Calculated properties

Task: estimate the DFT-HSE06 result for Bi3SbTe6 (space group R3m).
Answer: mean atomic volume 35.8 Å³ per atom

Q: What does r2SCAN+U give for Sr4Fe3O10 (space group I4/mmm) (remark: the magnetic order is undecided)?
A: The total magnetic moment per atom is 0.71 μB/atom.

Task: estimate the G0W0 from r2SCAN result for orthorhombic iridium monosilicide.
Answer: hot-electron lifetime at 2 eV (G0W0) 8.9 fs, λ_IMFP of electrons at an energy of 2 eV (G0W0) 4.9 nm, λ_IMFP of electrons at an energy of 5 eV (G0W0) 2.3 nm, hot-hole lifetime at 2 eV (G0W0) 4.3 fs and hot-hole inelastic mean free path λ_h at 2 eV from one-shot GW 1.3 nm

Task: estimate the r2SCAN+U result for BaV3O8 (space group P2_1/m) (gap: HSE06, wavelength: 365, thickness: 500).
Answer: theoretical Kane parameter E_p for the transition across the lowest direct bandgap 0.11 eV

Q: What does DFT-r2SCAN give for CaGaGe (space group P6_3/mmc)?
A: The rigidity modulus is 39 GPa and the elastic modulus is 94 GPa.

Q: What does DFT-r2SCAN give for Zr3Tc2In (space group P4/mmm)?
A: The E_f is -0.46 eV/atom.

Task: estimate the DFT-r2SCAN result for BaSrCeZrO6 (space group P2_1).
Answer: total magnetic moment per atom 0.00 μB/atom

Task: estimate the r2SCAN+U result for SrCoRuO3(O2) (space group P2_1/c).
Answer: total magnetic moment per atom 0.00 μB/atom

Task: estimate the DFT-r2SCAN result for Zr3Be2B4 (space group P-62m).
Answer: E_f -0.80 eV/atom

Task: estimate the DFT-PBEsol result for La2HgC2 (space group I4/mmm).
Answer: mean atomic volume 20.2 Å³ per atom

Task: estimate the DFT-r2SCAN result for Cu3PSe2S2 (space group C2).
Answer: ρ_calc 4.92 g/cm³, energy above the lowest-energy combination of other phases 12 meV/atom and cohesive energy (E_coh) 3.53 eV/atom

Q: What does r2SCAN+D4 give for Ge2Po (space group Cmcm)?
A: The ρ_calc is 6.78 g/cm³, the energy above the lowest-energy combination of other phases is 85 meV/atom and the total DOS at the Fermi energy is 0.178 per eV per atom.

Q: What does DFT-r2SCAN give for PdSn (space group P63/mmc)?
A: The B_0 is 118 GPa.

Q: What does r2SCAN+D4 give for Lu2CI2 (space group R-3m)?
A: The E_f is -1.17 eV/atom.

Task: estimate the DFT-r2SCAN result for anti-rutile dititanium nitride.
Answer: r2SCAN electron-phonon resistivity at 300 K in the lowest-resistivity direction, including any SOC correction 12.91 uOhm cm

Task: estimate the DFT-r2SCAN result for RaZr2O5 (space group C2/m).
Answer: κ_L along the highest-κ direction at 300 K (r2SCAN, BTE) 3.06 W m⁻¹ K⁻¹

Q: What does DFT-HSE06 give for CaBi4S7 (space group C2/m)?
A: The theoretical E_g^dir is 1.61 eV.

Q: What does r2SCAN+rVV10 give for Ag2CdSiTe4 (space group I-4)?
A: The r2SCAN-BTE κ_l ∥ a at 300 K is 0.83 W m⁻¹ K⁻¹, the b-axis κ_l at T = 300 K obtained by solving the BTE with the r²SCAN functional is 0.83 W m⁻¹ K⁻¹, the lattice thermal conductivity along [001] at 300 K obtained by solving the BTE with r2SCAN force constants is 0.73 W m⁻¹ K⁻¹, the MFP below which phonons contribute 50% of κ_lat at 300 K (r²SCAN, BTE) is 34.6 nm, the lattice contribution to the thermal conductivity at 300 K (directional average, single isotope per element, r2SCAN + BTE) is 0.81 W m⁻¹ K⁻¹ and the four-phonon contribution to the total scattering rate of heat-carrying phonons at 300 K (BTE, r2SCAN) is 30.5 %.

Q: What does r2SCAN+rVV10 give for Dy3GaO6 (space group Cmc21)?
A: The mean atomic volume is 13.1 Å³ per atom.
When Dy3GaO6 (Cmc21) is measured, the volume is 13.43 Å³/atom (diffraction).

Task: estimate the DFT-r2SCAN result for the LiCaMgSiN3 (11-1) surface (space group C2/m).
Answer: γ_surf 1.33 J m⁻²

Task: estimate the r2SCAN+rVV10 result for the Ca3CdTe4 (211) surface (space group P-43m).
Answer: γ_surf 0.48 J m⁻²

Q: What does DFT-r2SCAN give for Ta2Nb10RhAu3 (space group Pmmm)?
A: The E_f is -0.17 eV/atom.

Q: What does r2SCAN, of the electrons alone, at long wavelengths give for La2CoGaO6 (space group R-3)?
A: The double refraction is 0.049 and the refr. index is 2.405.

Q: What does r2SCAN+rVV10 give for Ba6Bi3O (space group Cmc2_1)?
A: The rigidity modulus is 7 GPa and the elastic modulus is 19 GPa.